TiVCrMn (P4mm, No. 99) by PBEsol (remark: without LO-TO splitting) -> highest Γ-point phonon frequency 341 cm-1
Pt4Ni3PdAu4Ga4 (I4mm, No. 107) by PET-OMat-S (machine-learned potential) -> formation enthalpy -0.3 eV per atom
SrMgAg, (100) film, roughly 9 angstroms thick, using the ordered phase's crystallographic axes by SCAN+rVV10 -> workfunction 3.1 eV
(010)-oriented BeHg5Te6 surface (Cm, No. 8), 6.7 Å slab by SCAN -> ionization potential (IP) 5.2 eV
CsAgTeS3 (P21/c) by HSE06 -> calculated bandgap 2.6 eV [experimental value: CsAgTeS3 (β-KAgTeS3 type): band gap 2.4 eV]
Ag2GeS2Te (Cmc21, No. 36) by HSE06 -> volume 25 Å^3/atom
CaYAuSn (F-43m, No. 216) by HSE03 -> density of states within about 0.4 eV of the Fermi energy 0.341 states/eV per atom, Voigt–Reuss–Hill shear modulus 31.14 GPa, Young's modulus (Voigt–Reuss–Hill average) 79.57 GPa, c11 95.69 GPa, c12 41.49 GPa, c44 34.18 GPa
(100)-oriented Zr2IrPtSi2 surface (Pmn21, No. 31), 7.8 Å slab by optB88-vdW (remark: doubtful: it includes the strain energy of another functional's geometry) -> surface energy σ 2.4 J/m2
CuCNS (P63mc), Nb substituting for Cu, 1 in 8 by r2SCAN+D3(BJ) -> ΔE_sub 2.5 eV
ordered Cs1.75K0.25CdPb (Cm, No. 8), short dopant–dopant distance by PBEsol -> pair binding energy (negative = bound) 0.049 eV
Ba2CuGe3 (Fmmm), neutral Ge vacancy (site 1 of 2), 24-atom cell by rev-vdW-DF2 -> density of states within about 0.4 eV of the Fermi energy 0.447 states/eV per atom
SrTiF5 (C2/c, No. 15), neutral antisite Ti on the Sr sublattice (Ti_{Sr}), 28-atom supercell by mBEEF -> total spin magnetic moment of the cell 6 Bohr magnetons, maximum local spin moment 1.612 Bohr magnetons
fluorite-type PtSn2, substitutional Cr impurity at the Pt site (Cr_{Pt}), 1/8 substitution by r²SCAN (remark: doubtful) -> spin polarisation of the electronic states near the Fermi level -1.37 %
(11-20)-oriented ordered Ga0.5Al0.5As surface (P-3m1, No. 164), 5.6 Å slab by r²SCAN (remark: doubtful: the cell's symmetry or starting geometry may have kept it from a lower structure) -> surface energy σ 0.6 J/m2
In5AlAs2P4 (P1, No. 1) by r2SCANh (remark: doubtful: it includes the strain energy of another functional's geometry) -> energy of mixing ΔE_mix (reference states: In5AlAs6 and In5AlP6, both in space group R3) 2.048 meV/atom
TiPtTe4 (P-3m1, No. 164), substitutional Bi impurity at the Te site (Bi_{Te}) (next to 3 Ti), 1/16 substitution by rVV10 -> ΔE_sub 1.0 eV
AuAsTe (Cm), (010) surface, 6.0 Å film by r²SCAN -> ionization potential (IP) 5.0 eV
(010)-oriented ordered InAs0.25Sb0.75 surface (C2/m, No. 12), 8.3 Å slab by r²SCAN -> workfunction 4.7 eV
Ti4CuGaN2 (P-6m2, No. 187), neutral antisite Ga on the N sublattice (Ga_{N}), relative to the pure elements, supercell of 32 atoms by PET-OMat-S (machine-learned potential) -> formation energy E_f 7.2 eV
YZr2Ga (Cmcm) by r2SCAN+SOC -> volume 24 Å^3/atom
Nb2Rh2InSb (I-42d, No. 122), neutral antisite Rh on the In sublattice (Rh_{In}), 24-atom supercell by r²SCAN -> average outward relaxation of the first-neighbor shell around the defect -0.023 angstrom, largest displacement of a host atom 0.074 angstrom
MnNi3Ga (C2/c, No. 15) by SOGGA -> total magnetic moment per atom 0.7 Bohr magnetons per atom
(100)-oriented orthorhombic antiperovskite Ba3GeO surface, 11.3 Å slab by r2SCAN+rVV10 -> ionization potential (IP) 1.9 eV
β-GaSe (P63/mmc), Ti substituting for Ga, 1 in 16 by LDA -> total spin magnetic moment of the cell 1 Bohr magnetons, maximum local spin moment 0.620 Bohr magnetons
(10-10)-oriented Y3MnAl3Si2 surface (P-62m, No. 189), 17.7 Å slab by HSE06 (remark: not the ground state) -> density of states within about 0.2 eV of the Fermi energy 0.344 states/eV per atom, spin polarisation of the electronic states near the Fermi level -7.62 %, maximum local spin moment 3.654 Bohr magnetons
BS2 (P21/c, No. 14), substitutional Ge impurity at the B site (Ge_{B}) (site 2 of 2), 1/8 substitution by mBEEF (remark: doubtful: it includes the strain energy of another functional's geometry) -> ΔE_sub 1.9 eV
ordered ZnSiP1.5As0.5 (C2, No. 5), substitutional Ge impurity at the As site (Ge_{As}), 1/4 substitution by HSE06 -> calculated largest energy gap near the Fermi level 0.853 eV, calculated energy separation between the highest filled and lowest empty states 0.441 eV, total spin magnetic moment of the cell 1 Bohr magnetons, maximum local spin moment 0.268 Bohr magnetons
Au4Sn2Sb (P21/m, No. 11), substitutional Ga impurity at the Au site (Ga_{Au}) (7-fold site), 1/16 substitution by optB88-vdW -> density of states within about 0.4 eV of the Fermi energy 0.444 states/eV per atom
HfPdIn (P-62m), (10-10) surface, 19.7 Å film by HISS -> calculated bandgap 0.0 eV
wurtzite MgTe, substitutional Y impurity at the Mg site (Y_{Mg}), 1/24 substitution by MACE-MPA-0 (machine-learned potential) -> ΔE_sub 0.2 eV
HfTi2O6 (P1, No. 1), neutral O vacancy (V_{O}) (site 1 of 6), 36-atom supercell by PBEsol -> maximum local spin moment 0.334 Bohr magnetons
marcasite FeS2 (Pnnm, No. 58) by HSE06 -> volume 14 Å^3/atom [experimental value: volume 13.61 Å³/atom (diffraction)]